We ran PBE+D3(BJ) on I1 Nb1 P1 (P3m1, #156) and found that its lattice parameter a is 3.526 Å, its c lattice constant is 6.087 Å, its crystal density is 6.354 g/cm³ and its mean distance to the closest neighbouring atom is 2.606 Å.

When matlockite-type SrFCl (P4/nmm) is calculated with MACE-MPA-0 (machine-learned potential) (remark: without LO-TO splitting), the maximum zone-center phonon frequency (no LO-TO splitting) is 291 cm-1.

We ran PBEsol on Os3NiSb3As5 (Pm) and found that its theoretical Eg is 0.00 eV.

We ran PBE on Mg2 O3 Zn1 (Immm, #71) (-2% biaxial strain in the (010) plane) and found that its lattice parameter a is 2.968 Å, its lattice parameter b is 4.353 Å, its c lattice constant is 8.891 Å, its crystal density is 4.683 g/cm³, its mean distance to the closest neighbouring atom is 2.087 Å and its min. O–1NN distance is 2.077 Å.

Measurements on Na0.5Bi0.5TiO3 (alloy, rhombohedral perovskite, R3c) at ambient pressure find a density of 6.01 g/cm³ (ceramic, X-ray density, powder XRD Rietveld). We ran LDA on sodium bismuth titanate (P4mm, #99) (at 8 GPa) and found that its lattice parameter a is 5.329 Å, its c lattice constant is 3.890 Å, its crystal density is 6.368 g/cm³, its mean distance to the closest neighbouring atom is 1.948 Å, its min. O–1NN distance is 1.775 Å and its maximum distance from O to its first-shell neighbors is 1.906 Å.

When Na (Im-3m) is measured, the volume is 37.71 Å³/atom (5 K, diffraction). When sodium (I4/mmm, #139) is calculated with r2SCAN+SOC, the V/N is 37.7 Å³/atom.

We ran WC on As1 In2 P1 (R3m, #160) and found that its lowest q = 0 optical phonon frequency ν_opt (minus sign if imaginary) is 45.81 cm-1.

We ran PBEsol on BaY2Zr (P-6m2) (remark: doubtful) and found that its average band velocity magnitude at EF is 2.395 10⁵ m/s.

We ran PBE on As1 Ga2 P4 Sb3 (R3m, #160) and found that its E_form is 0.06 eV per atom.

We ran PET-MAD-S 1.6+D3(BJ) (machine-learned potential) on Sb4 Se3 Te3 (Pmn2_1, #31) (-1% biaxial strain in the (010) plane) and found that its strain energy per atom is 1.042 meV/atom and its average in-plane stress (tensile positive) is -0.532 GPa.

When Hg3BN3 (P4/mmm) is calculated with PET-OMat-S (machine-learned potential), the lowest q = 0 optical phonon frequency ν_opt (minus sign if imaginary) is 32.65 cm-1.

We ran PET-MAD-S 1.6 (machine-learned potential) on Ba1 Ca1 H4 (P-6m2, #187) and found that its c11 is 44.87 GPa, its c12 is 79.54 GPa, its c13 is 20.09 GPa, its c33 is 46.39 GPa and its c44 is 27.36 GPa.

Experimentally, VOCl (Pmmn) has a band gap of 2.0 eV (bulk). We ran HSE06 on vanadium(III) oxychloride (Pmmn, #59) and found that its theoretical Eg is 2.41 eV.

When K1 O6 Sc1 Zr2 (Amm2, #38) is calculated with MACE-MPA-0 (machine-learned potential), the VRH shear modulus G is 30.74 GPa, the VRH-averaged elastic modulus E is 85.02 GPa, the ν_VRH is 0.383, the aggregate compressional wave velocity VP is 6.302 km/s, the transverse wave speed cT in a polycrystalline solid is 2.746 km/s and the elastic Debye temperature θD is 376.3 K.

When Mo6C5 (C2/m) (+3% uniaxial strain along [100]) is calculated with PBEsol, the average DOS within approximately ±0.4 eV of the Fermi level is 0.600 states/eV per atom, the strain energy per atom is 8.959 meV/atom and the longitudinal stress in uniaxial tension (+) or compression (−) is 8.751 GPa.

When B1 lead selenide (-1% uniaxial strain along [111]) is calculated with WC, the strain energy per atom is 0.416 meV/atom and the longitudinal stress in uniaxial tension (+) or compression (−) is -0.396 GPa.

When Hf2 Mo1 N3 (P-3m1, #164) is calculated with LAK, the average DOS within approximately ±0.2 eV of the Fermi level is 0.441 states/eV per atom.

We ran PET-OMAD-S (machine-learned potential) on HfZr2CN2 (P3m1) (-1.2% uniaxial strain along [0001]) and found that its V/N is 11.9 Å³/atom.

As measured, Ta2O5 (phase not stated) has a formation enthalpy of -2090 kJ/mol (298 K). We ran PBE on tantalum pentoxide (I4/mmm, #139) and found that its E_form is -2.74 eV per atom.

We ran PBEsol on As1 Ga3 Sb2 (I-4m2, #119) (+2.4% uniaxial strain along [001]) and found that its lattice parameter a is 4.196 Å, its c lattice constant is 18.26 Å, its crystal density is 5.448 g/cm³, its mean distance to the closest neighbouring atom is 2.573 Å, its min. Ga–1NN distance is 2.515 Å and its maximum distance from Ga to its first-shell neighbors is 2.634 Å.

We ran PBE+D3(BJ) on S2 Se1 Y2 (P-3m1, #164) and found that its E_form is -1.65 eV per atom.

When zinc silicon nitride (R3m, #160) is calculated with PBEsol (remark: doubtful), the one-third of the trace of the high-frequency dielectric tensor is 6.144.

We ran GLLB-SC on K1 Na2 S3 (Amm2, #38) (+2.25% uniaxial strain along [100]) and found that its hole effective mass mh* harmonically averaged over directions is 1.720 mₑ.

When LiAuRe2O8 (I-4) is calculated with PBEsol, the E_form is -1.40 eV per atom.